When Ni<sub>9</sub>Ge<sub>2</sub>Si in P4/mmm is calculated with r²SCAN, the volume per atom is 10.8 Å³/atom.
When Sc<sub>2</sub>Ti<sub>2</sub>GeSi in P4mm is calculated with r²SCAN, the volume per atom is 18.4 Å³/atom.
When Rb<sub>5</sub>KBi<sub>2</sub> in P-6m2 is calculated with r2SCAN+rVV10, the volume per atom is 49.1 Å³/atom.
When NaUF<sub>6</sub> in Fm-3m is calculated with r2SCAN+U, the volume per atom is 20.7 Å³/atom.
When Zn<sub>3</sub>In in Cmcm is calculated with r²SCAN, the volume per atom is 17.6 Å³/atom.
When CuAu<sub>5</sub>In<sub>2</sub> in Pbam is calculated with r²SCAN, the volume per atom is 17.9 Å³/atom.
We ran r²SCAN on La<sub>3</sub>InGe<sub>2</sub> in Immm and found that its volume per atom is 29.0 Å³/atom.
When K<sub>2</sub>LiLuSb<sub>2</sub> in Ibam is calculated with r2SCAN+rVV10, the volume per atom is 33.3 Å³/atom.
When PdCu<sub>2</sub> in I4/mmm is calculated with r²SCAN, the volume per atom is 12.6 Å³/atom.
Measurements on Na (P63/mmc) find a volume of 37.81 Å³/atom (5 K, diffraction). When hcp Na is calculated with r²SCAN, the volume per atom is 37.7 Å³/atom.
We ran r²SCAN on CrFeRh<sub>4</sub>Ga<sub>2</sub> in P4/mmm and found that its volume per atom is 13.5 Å³/atom.
We ran r²SCAN on Ba<sub>2</sub>Pd<sub>4</sub>AuGe<sub>3</sub> in P-4m2 and found that its volume per atom is 21.4 Å³/atom.
When Th<sub>6</sub>PdSb<sub>2</sub> in P-62m is calculated with r2SCAN+rVV10, the volume per atom is 29.0 Å³/atom.
When VMnNiPt in Pmmm is calculated with r²SCAN, the volume per atom is 13.1 Å³/atom.
We ran r²SCAN on Sr<sub>3</sub>Ca<sub>6</sub>Mg in P2<sub>1</sub>/m and found that its volume per atom is 44.6 Å³/atom.
When Rh<sub>2</sub>VGa in I4/mmm is calculated with r²SCAN, the volume per atom is 13.6 Å³/atom.
When Sc<sub>3</sub>MgZr<sub>2</sub> in P4/mmm is calculated with r²SCAN, the volume per atom is 23.8 Å³/atom.
Measurements on AuI (P42/ncm) find a volume of 32.48 Å³/atom (diffraction). We ran r2SCAN+rVV10 on AuI in P42/ncm and found that its volume per atom is 31.9 Å³/atom.
When Mg<sub>4</sub>ZnIn<sub>5</sub> in P4/mmm is calculated with r²SCAN, the volume per atom is 22.2 Å³/atom.
When ScPd3Ga in Cmcm is calculated with r²SCAN, the volume per atom is 15.7 Å³/atom.
When Sr<sub>4</sub>Nb<sub>3</sub>O<sub>10</sub>(PO<sub>4</sub>) in P1 is calculated with r²SCAN, the volume per atom is 13.7 Å³/atom.
When V3Mo4 in R-3 is calculated with r²SCAN, the volume per atom is 14.5 Å³/atom.
When Bi<sub>2</sub>AlSe<sub>4</sub>Br in C2/m is calculated with r2SCAN+rVV10, the volume per atom is 26.1 Å³/atom.
When Ba<sub>4</sub>LuIr<sub>3</sub>O<sub>12</sub> in R-3m is calculated with r²SCAN, the volume per atom is 14.4 Å³/atom.